First-principles data

When γ-titanium monohydride [P42/mmc] (at 5 GPa) is calculated with RPBE, the density of states N(E) averaged over approximately E_F ± 0.2 eV is 0.535 states/eV per atom and the average v_F is 2.652 10⁵ m/s. We ran RPBE+D3 on Ga8SeS7 [P3m1] (remark: doubtful: it includes the strain energy of another functional's geometry) and found that its formation energy from the elements is -0.71 eV/atom. When Mn2NiCuSb2 [R3m] (-0.8% uniaxial strain along [0001]) is calculated with PBE, the density of states N(E) averaged over approximately E_F ± 0.2 eV is 0.346 states/eV per atom, the spin polarization near E_F is 3.85 % and the largest on-site spin moment is 3.974 μ_B. We ran r²SCAN+rVV10 on ScInO3 [R32] and found that its hole effective mass (harmonic mean over directions) is 1.430 m0. When Co2Pt3Al5 [Cmmm] is calculated with PBEsol, the density of states N(E) averaged over approximately E_F ± 0.2 eV is 0.503 states/eV per atom, the spin polarization near E_F is -12.12 % and the largest on-site spin moment is 0.632 μ_B. When MnGa4 [Im-3m] (+2.4% biaxial strain in the (001) plane) is calculated with PET-OMat-S (machine-learned potential), the E(ε) − E(0) is 9.554 meV atom⁻¹ and the ⟨σ_∥⟩ (tension positive) is 3.471 GPa. When Li3Pb [Fm-3m] is calculated with r2SCAN, the bulk elastic modulus is 27 GPa. We ran Stillinger-Weber (force field) on wurtzite CdTe [P63mc] (+2% biaxial strain in the (0001) plane) and found that its E(ε) − E(0) is 4.780 meV atom⁻¹ and its ⟨σ_∥⟩ (tension positive) is 1.091 GPa. We ran PBEsol on zinc metastannate (ZnSnO3) [R32] and found that its hole effective mass (harmonic mean over directions) is 1.601 m0. We ran r2SCAN on hexagonal Ni2In [P63/mmc] (at 8 GPa) and found that its density of states N(E) averaged over approximately E_F ± 0.2 eV is 0.613 states/eV per atom. We ran PBEsol on AlB2-type yttrium diboride and found that its V/N is 11.8 Å3/atom. When it is measured, the volume is 11.98 Å³/atom (diffraction). When β-diantimony tetroxide [C2/c] (+3% uniaxial strain along [100], other dimensions held) is calculated with PBEsol, the E(ε) − E(0) is 8.438 meV atom⁻¹ and the uniaxial stress (tension positive) is 6.757 GPa. When PtGe2Se3 [Immm] is calculated with LDA (remark: doubtful: it includes the strain energy of another functional's geometry), the formation energy from the elements is -0.15 eV/atom. We ran PBEsol on GeSi7C7Sn [P3m1] (-0.5% uniaxial strain along [0001]) and found that its lattice parameter along the a axis is 3.188 Å, its lattice parameter c is 21.66 Å, its density is 4.110 g/cm3, its mean NN distance is 1.925 Å, its shortest C–neighbor distance in the first coordination shell is 1.832 Å and its maximum first-shell bond length around carbon is 2.059 Å. When Y2TaNbO8 [C2] (+2.4% uniaxial strain along [100]) is calculated with HSE06@PBE, the calculated energy band gap is 5.71 eV. We ran MACE-MPA-0 (machine-learned potential) on Pb2SnTiO6 [P21/c] and found that its V/N is 13.2 Å3/atom. We ran PBEsol on HgInGaSe4 [Aem2] (at 1 GPa) and found that its calculated minimum direct band gap is 0.283 eV. When MgHg5Se3Te3 [P3m1] (on the lattice of MgCd5Se3Te3) is calculated with PBEsol, the bulk elastic modulus is 47 GPa. We ran MACE-MPA-0 (machine-learned potential) on NiAs-type PtSb [P63/mmc] (remark: without LO-TO splitting) and found that its highest Γ-point phonon frequency is 156 cm⁻¹. We ran PBE on W3TlO9 [P6mm] (-3.6% biaxial strain in the (10-10) plane, other dimensions held) and found that its mean NN distance is 1.978 Å, its shortest Tl–neighbor distance in the first coordination shell is 3.147 Å and its maximum first-shell bond length around thallium is 3.177 Å. When Hf2Sn2SeS7 [P1] (+1.5% biaxial strain in the (001) plane) is calculated with PBEsol, the lattice parameter along the a axis is 6.021 Å, the lattice parameter b is 6.463 Å, the lattice parameter c is 6.349 Å, the density is 6.040 g/cm3, the mean NN distance is 2.554 Å and the shortest S–neighbor distance in the first coordination shell is 2.507 Å. When Cs2NaCrF6 [R-3m] is calculated with PBE+U, the largest on-site spin moment is 2.910 μ_B. We ran HSE06@PBE on InGa2AlS6 [R3] and found that its calculated minimum direct band gap is 2.215 eV. When Hf3Zr2S3Se7 [P3m1] is calculated with HSE06@PBE, the calculated energy band gap is 1.07 eV. When FePb2TaO6 [Fm-3m] is calculated with LAK (remark: not the ground state), the largest on-site spin moment is 4.189 μ_B. When FePb2TaO6 (alloy, R3m) is measured, the ordered moment is 3.08 μB (for Fe, 10 K, neutron powder diffraction). When Zn6S3Se2Te [P3m1] is calculated with MACE-MPA-0 (machine-learned potential), the V/N is 22.8 Å3/atom. We ran LDA on NaCl-type potassium iodide and found that its calculated minimum direct band gap is 3.900 eV. As measured, it has a band gap of 6.2 eV (rocksalt). When MnIrSi [Pnma] is calculated with PBEsol, the density of states N(E) averaged over approximately E_F ± 0.4 eV is 0.551 states/eV per atom, the spin polarization near E_F is -17.67 % and the largest on-site spin moment is 3.216 μ_B. When it is measured, the ordered moment is 3.8 μB (for Mn, non-collinear cycloidal magnetic structure, neutron scattering). We ran PET-OMAD-S+D3(BJ) (machine-learned potential) on Na6AsPS4Se4 [P1] and found that its V/N is 20.9 Å3/atom. When CuAgGeO3 [Pmm2] is calculated with vdW-DF (remark: doubtful: it includes the strain energy of another functional's geometry), the formation energy from the elements is -0.84 eV/atom. We ran r2SCAN on Li2HgBi [F-43m] (on the lattice of Li2AuBi) and found that its density of states N(E) averaged over approximately E_F ± 0.2 eV is 0.521 states/eV per atom and its average v_F is 5.587 10⁵ m/s. We ran PBEsol on PtCu4Al2 [R3m] and found that its formation energy from the elements is -0.06 eV/atom.